Simulation summary

SrOsSi in P4/nmm, #129 | r2SCAN, from the Fermi surface | mean plasma frequency in r2SCAN 2.05 eV
IrTe2 in P-3m1, #164 | r2SCAN, from the Fermi surface | mean plasma frequency in r2SCAN 5.18 eV; vs measured: plasma energy 4.84 eV (roughly, in the basal plane, at 300 K, by optical reflectance, on a single crystal)